Simulation summary

Calculations on tetragonal MgCdZn2Se4 in P-42m with GW (G₀W₀@HSE06) yield a calculated lowest direct bandgap of 2.884 eV.
Calculations on orthorhombic HfTa3Si2 in Fmm2 with PET-OMat-S (machine-learned potential) yield a mean atomic volume of 16.7 Å3/atom.
Calculations on trigonal PtSi4C4Sn in P3m1 ((11-20) in-plane biaxial strain of +0.5%) with LDA yield a calculated electronic band gap of 0.00 eV.
With r²SCAN, we obtain for Sr2NiCuSb2 in P-6m2 (-2.4% biaxial strain in the (0001) plane) a DOS within ~0.2 eV of E_F of 0.385 states/eV per atom, an energy difference ΔE with respect to the unstrained lattice of 15.24 meV per atom and a direction-averaged in-plane stress σ_ip (positive for tension) of -4.239 GPa.
With PBEsol, we obtain for trigonal In3GaB2As6 in P3m1 a second-order elastic constant C44 of 29.24 GPa, a Poisson's ratio from the Hill-averaged bulk and shear moduli of 0.294, a Vickers hardness (empirical model) of 4.991 GPa, a longitudinal sound velocity v_l (polycrystalline) of 4.523 km s⁻¹, a v_t (polycrystal) of 2.444 km s⁻¹ and a Debye temperature from elastic constants of 289.2 K.
Calculations on rhombohedral In2Al3P4Sb in R3m ((11-20) in-plane biaxial strain of +1%) with r²SCAN yield a wavenumber of the lowest-lying optical phonon at the Brillouin zone centre (negative if imaginary) of 44.00 cm⁻¹.
Calculations on rhombohedral Pb3ZnS3Te in R3m with PBEsol yield a Debye temperature from elastic constants of 156.2 K.
In experiments on Ti2CGe (MAX phase), the band gap is 0 eV (metallic, no gap). With HSE06, we obtain for Ti2CGe in R3m a calculated electronic band gap of 0.00 eV.
Calculations on AgCu2AsSe4 in Pmn21 with r²SCAN yield a mean atomic volume of 22.8 Å3/atom.
With MACE-MPA-0 (machine-learned potential), we obtain for SrCaC2O6 in R-3 a heat of formation of -2.45 eV per atom.
Calculations on orthorhombic Cs2SnBrCl3I2 in Fmm2 (+3% biaxial (100) strain at constant perpendicular cell length) with DD-RSH-CAM yield a calculated lowest direct bandgap of 3.696 eV.
Calculations on Y2SiS in P4/mmm with PET-OMAD-S (machine-learned potential) yield a mean atomic volume of 22.3 Å3/atom.
With r²SCAN, we obtain for MoAu5 in Cmmm (remark: not the ground state) a DOS within ~0.2 eV of E_F of 0.487 states/eV per atom, a spin polarization near E_F of 8.21 % and a maximum atom-resolved spin moment of 2.559 Bohr magnetons.
Calculations on monoclinic CaMg3Se4 in Cm (uniaxial [010] strain of -3.6%, laterally clamped) with r2SCAN+D3(BJ) yield a calculated electronic band gap of 3.29 eV.
With PBEsol, we obtain for tetragonal HfZrO4 in P-4m2 (1/1 SL) a highest zone-center phonon frequency of the computed cell of 649.2 cm⁻¹.
Calculations on tetragonal Li2PbGeSe4 in I-42m with rev-vdW-DF2 yield a Debye temperature from elastic constants of 204.9 K.
Calculations on cubic WRu in Pm-3m (in the TiRu lattice) with PBEsol+SOC yield a DOS within ~0.2 eV of E_F of 1.720 states/eV per atom and a magnitude of the largest atomic orbital magnetic moment of 0.026 Bohr magnetons.
Experiment gives ZnF2 (P42/mnm) a highest zone-centre phonon of 522 cm⁻¹ (polarized Raman scattering at room temperature). Calculations on rhombohedral ZnF2 in R-3m with rev-vdW-DF2 (remark: without LO-TO splitting) yield an ω_max(Γ) of 377 cm⁻¹.
With PET-OMat-S (machine-learned potential), we obtain for tetragonal ScTiPd2 in P4/mmm a wavenumber of the lowest-lying optical phonon at the Brillouin zone centre (negative if imaginary) of 86.76 cm⁻¹.
With PBEsol, we obtain for Ag2CO3 in P21/m (+1.5% biaxial strain in the (010) plane, other dimensions held) a wavenumber of the lowest-lying optical phonon at the Brillouin zone centre (negative if imaginary) of 12.89 cm⁻¹.
With r²SCAN, we obtain for rhombohedral Ba2MgPd in R3m a DOS within ~0.2 eV of E_F of 0.684 states/eV per atom, an average Fermi velocity of 3.361 10⁵ m/s, a Drude ħω_p (rms average over x, y and z) of 2.312 eV, an in-plane Drude plasma frequency of 2.215 eV, a free-carrier plasma energy in the c direction of 2.495 eV and a ρ_0λ averaged over transport directions of 41.13 10⁻¹⁶ Ω m².
When Ca3N2 (α, anti-bixbyite, Ia-3) is measured, the band gap is 1.55 eV. Calculations on rhombohedral Ca3N2 in R-3c with r2SCAN+D4 yield a calculated electronic band gap of 1.24 eV.
With PET-OMat-S (machine-learned potential), we obtain for BaPtGaSn2 in I4mm a modulus of rigidity (Hill average) of 28.30 GPa, an E_VRH of 73.03 GPa, a second-order elastic constant C11 of 91.86 GPa, a second-order elastic constant C12 of 32.77 GPa, a second-order elastic constant C13 of 44.65 GPa and a second-order elastic constant C33 of 95.83 GPa.
Calculations on SrPdH4 in Immm with vdW-DF2 yield an average electron effective mass of 0.53 mₑ.